{"formula": "bismuth selenide iodide", "sg": "#36", "xc": "r2SCAN, of the electrons alone", "index of refraction": 2.831, "birefringence Δn": 0.542}
{"formula": "potassium scandium double tungstate", "sg": "#164", "xc": "r2SCAN, of the electrons alone, at long wavelengths", "index of refraction": 1.730, "birefringence Δn": 0.052}
{"formula": "xenotime-type lutetium orthoarsenate", "xc": "r2SCAN, of the electrons alone, at long wavelengths", "index of refraction": 1.852, "birefringence Δn": 0.118}
{"formula": "CaZnAsH", "sg": "#156", "xc": "r2SCAN, of the electrons alone, at long wavelengths", "index of refraction": 3.041, "birefringence Δn": 0.271}
{"formula": "NaZnP", "sg": "#194", "xc": "r2SCAN, of the electrons alone, at long wavelengths", "index of refraction": 2.810, "birefringence Δn": 0.628}
{"formula": "sodium lithium sulfate", "sg": "#19", "xc": "r2SCAN, of the electrons alone, at long wavelengths", "index of refraction": 1.486, "birefringence Δn": 0.040, "experiment": "NaLiSO4 (P31c): refractive index = 1.495 (powder, at 589 nm, along c, grain immersion in white light)"}
{"formula": "KHfF5", "sg": "#15", "xc": "r2SCAN, of the electrons alone, at long wavelengths", "index of refraction": 1.430, "birefringence Δn": 0.024}
{"formula": "Hf3F11", "sg": "C2", "xc": "r2SCAN, of the electrons alone, at long wavelengths", "index of refraction": 1.806, "birefringence Δn": 0.214}
{"formula": "Ba2LaSbO6", "sg": "#148", "xc": "PBEsol, of the electrons alone, at long wavelengths", "index of refraction": 2.100, "birefringence Δn": 0.029}
{"formula": "Cs2TiS3", "sg": "#63", "xc": "r2SCAN, of the electrons alone, at long wavelengths", "index of refraction": 2.155, "birefringence Δn": 0.528}
{"formula": "potassium aluminium tetrafluoride", "sg": "#38", "xc": "r2SCAN, of the electrons alone, at long wavelengths", "index of refraction": 1.369, "birefringence Δn": 0.015}
{"formula": "Cs2LiAlF6", "sg": "#225", "xc": "r2SCAN, of the electrons alone, at long wavelengths", "index of refraction": 1.500, "birefringence Δn": 0.000}
{"formula": "AgInS2", "sg": "R-3m", "xc": "r2SCAN, of the electrons alone", "index of refraction": 3.075, "birefringence Δn": 0.006, "experiment": "AgInS2 (chalcopyrite, I-42d): refractive index = 2.5"}
{"formula": "Cs3PO4", "sg": "Pnma", "xc": "r2SCAN, of the electrons alone, at long wavelengths", "index of refraction": 1.644, "birefringence Δn": 0.011}
{"formula": "Na3ScBr6", "sg": "#14", "xc": "r2SCAN, of the electrons alone, at long wavelengths", "index of refraction": 1.795, "birefringence Δn": 0.019}
{"formula": "BaCaOsH6", "sg": "#216", "xc": "r2SCAN, of the electrons alone, at long wavelengths", "index of refraction": 2.061, "birefringence Δn": 0.000}
{"formula": "Li3Sr2Cl7", "sg": "#12", "xc": "PBEsol, of the electrons alone, at long wavelengths", "index of refraction": 1.781, "birefringence Δn": 0.022}
{"formula": "Cs2UO4", "sg": "I4/mmm", "xc": "r2SCAN, of the electrons alone, at long wavelengths", "index of refraction": 1.950, "birefringence Δn": 0.204}
{"formula": "aluminium orthovanadate", "sg": "#88", "xc": "r2SCAN, of the electrons alone, at long wavelengths", "index of refraction": 1.888, "birefringence Δn": 0.260}
{"formula": "aragonite-type lanthanum orthoborate", "xc": "r2SCAN, of the electrons alone, at long wavelengths", "index of refraction": 1.893, "birefringence Δn": 0.099, "experiment": "refractive index = 1.8 (powder, at 589 nm, least principal value, grain immersion in white light)"}
{"formula": "SnRe2O9", "sg": "#15", "xc": "r2SCAN, of the electrons alone, at long wavelengths", "index of refraction": 1.776, "birefringence Δn": 0.046}
{"formula": "Cs2Li2ZrPo4", "sg": "C2/m", "xc": "r2SCAN, of the electrons alone, at long wavelengths", "index of refraction": 2.916, "birefringence Δn": 0.993}
{"formula": "potassium tetrasilicate", "sg": "#5", "xc": "r2SCAN, of the electrons alone, at long wavelengths", "index of refraction": 1.479, "birefringence Δn": 0.006, "experiment": "K2Si4O9 (amorphous): refractive index = 1.495 (at 589 nm)"}
{"formula": "CoTaO4", "sg": "#13", "xc": "r2SCAN, of the electrons alone, at long wavelengths", "index of refraction": 2.693, "birefringence Δn": 0.132}